Simulation summary

At the r²SCAN level, ZnSrTe$_{2}$ (P2$_{1}$2$_{1}$2$_{1}$) shows a cell volume per atom of 36.7 Å³/atom.
At the r²SCAN level, NbLa$_{2}$O$_{5}$ (P4$_{2}$/m) shows a cell volume per atom of 15.6 Å³/atom.
At the r²SCAN level, SnCuV$_{2}$ (P$\bar{1}$) shows a cell volume per atom of 15.4 Å³/atom.
At the r2SCAN+rVV10 level, AlAg$_{5}$S$_{4}$ (P2$_{1}$) shows a cell volume per atom of 20.2 Å³/atom.
According to r2SCAN+rVV10, InNaSe$_{2}$ (I4$_{1}$/amd) has a cell volume per atom of 23.7 Å³/atom. Experimentally, InNaSe2 (R-3m) has a volume of 23.79 Å³/atom (diffraction).
According to r2SCAN+rVV10, La$_{2}$CaAs$_{2}$Te (P3m1) has a cell volume per atom of 30.4 Å³/atom.
According to r2SCAN+U, CoBiBa$_{2}$O$_{5}$ (P1) has a cell volume per atom of 16.7 Å³/atom.
At the r²SCAN level, Rb$_{2}$GeF$_{6}$ (P4/mmm) shows a cell volume per atom of 16.6 Å³/atom. When Rb2GeF6 (P63mc) is measured, the volume is 16.35 Å³/atom (diffraction).
At the r2SCAN+rVV10 level, PtSiS$_{3}$ (Pmma) shows a cell volume per atom of 20.6 Å³/atom.
According to r2SCAN+rVV10, PdRuFe$_{2}$P$_{4}$ (P2$_{1}$/m) has a cell volume per atom of 12.8 Å³/atom.
According to r2SCAN+U, Mo$_{2}$Fe$_{3}$O$_{9}$ (P2$_{1}$) has a cell volume per atom of 12.1 Å³/atom.
According to r2SCAN+rVV10, NiMgGe$_{3}$As$_{4}$ (P$\bar{1}$) has a cell volume per atom of 20.9 Å³/atom.
At the r²SCAN level, WCuSi2 (C2/m) shows a cell volume per atom of 13.0 Å³/atom.
At the r²SCAN level, ZnCo (P$\bar{6}$m2) shows a cell volume per atom of 12.1 Å³/atom.
According to r2SCAN+rVV10, GeTeSe$_{4}$ (R$\bar{3}$m) has a cell volume per atom of 27.3 Å³/atom.
According to r2SCAN+rVV10, Co2PdBi (P3) has a cell volume per atom of 16.9 Å³/atom.